Crystal	Space group	System	Functional	Remark	Result	measured
AlIn3GeO8	Cm	on the lattice of AlGa3GeO8	PBEsol	-	calculated band gap 1.9 eV	-
tetragonal ordered Zr0.2Ti0.8C	I4/m	-	PET-OMAD-S (machine-learned potential)	-	elastic constant C44 124.6 GPa; Poisson's ratio (Hill average) 0.226; longitudinal speed of sound in a polycrystal 8.814 km/s; transverse speed of sound in a polycrystal 5.247 km/s; elastic Debye temperature 789.4 K	-
hexagonal Zn2Y	P6/mmm	-	r2SCAN	-	formation energy -0.4 eV per atom	Zn2Y (Imma): formation enthalpy = -143.8 kJ/mol (powder, 298 K, zinc vapour pressure by dew point)
tetragonal Cu4BP	P4/mmm	-	LDA	-	formation energy 0.1 eV per atom	-
orthorhombic CsKAgF5	Pmmm	-	PBEsol	doubtful: the cell and its end members may not have kept one structure	energy of mixing from Cs2AgF5 and K2AgF5 in the P4/mmm structure -0.806 meV/atom	-
rhombohedral BaLiCu2	R3m	-	PBEsol	-	resistivity times mean free path, ρλ (mean over directions) 16.70 10⁻¹⁶ Ω m²; resistivity times mean free path, ρλ (in the basal plane) 14.53 10⁻¹⁶ Ω m²; resistivity times mean free path, ρλ (along c) 23.83 10⁻¹⁶ Ω m²; Poisson's ratio (Hill average) 0.349; longitudinal speed of sound in a polycrystal 3.088 km/s; transverse speed of sound in a polycrystal 1.488 km/s	-
PbSiGe6	I-4	-	GFN1-xTB (tight binding)	-	volume 26 Å³ per atom	-
zinc-blende BeS	F-43m	-	MACE-MPA-0+D3(BJ) (machine-learned potential)	-	formation energy -1.2 eV per atom	formation enthalpy = -238 kJ/mol (298 K)
tetragonal Mg5Y	P4/mmm	-	PBEsol	-	resistivity times mean free path, ρλ (along c) 19.03 10⁻¹⁶ Ω m²	-
monoclinic Zn2WO4	C2/c	-	r2SCAN	-	formation energy -1.8 eV per atom	-
cubic ScAgCuSn	F-43m	-	RPA@r2SCAN	-	formation energy -0.3 eV per atom	-
rhombohedral CsRbSn2O3	R-3m	-0.8% isotropic strain within the (10-10) plane	PET-OMAD-S (machine-learned potential)	-	lowest optical phonon at the zone centre (negative if imaginary) 49.97 cm⁻¹	-
trigonal ordered VS1.5Te0.5	P3m1	-	LDA	-	density of states within about 0.2 eV of the Fermi level 0.901 states/eV per atom; largest spin moment on one atom 0.000 μB	-
monoclinic In3BP2Sb2	Cm	-	rSCAN	doubtful: it includes the strain energy of another functional's geometry	formation energy 0.0 eV per atom	-
orthorhombic HfSnO4	Cmmm	-	HSE06	doubtful: it includes the strain energy of another functional's geometry	formation energy -2.6 eV per atom	-
monoclinic Ti4SiO	P2/m	-	rev-vdW-DF2	-	volume 14 Å³ per atom	-
Ca2In4S5O3	Cm	-	r2SCAN	-	mean electron effective mass 0.29 electron masses	-
rhombohedral Ge4CuSSe4	R3m	-	MACE-MPA-0 (machine-learned potential)	-	bulk modulus 26 GPa	-
cubic LuB6	Pm-3m	-	rev-vdW-DF2	without LO-TO splitting	highest zone-center phonon frequency 1380 cm⁻¹	-
BaZrO3	R-3	-	r2SCAN+D3(BJ)	-	highest zone-centre vibration of the computed cell 655.4 cm⁻¹	-
rhombohedral Mg2SiGeSe6	R3	-	PET-OMAD-S (machine-learned potential)	-	shear modulus (Hill average) 28.68 GPa; Young's modulus (Hill average) 74.46 GPa; elastic constant C11 111.2 GPa; elastic constant C12 44.65 GPa; elastic constant C13 36.17 GPa; elastic constant C33 98.36 GPa	-
orthorhombic Tl4InP3S3	Pmm2	-	r2SCAN	-	highest zone-centre vibration of the computed cell 330.6 cm⁻¹; energy of mixing from In5P3S3 and Tl5P3S3 in the Pmm2 structure 12.36 meV/atom	-
tetragonal CsK4CuO2Se	P4/mmm	uniaxial [001] strain of +0.75%	HSE06	-	calculated band gap 2.5 eV	-
Sn5Ge4Pb3	Cm	-	HSEsol	-	calculated band gap 0.0 eV	-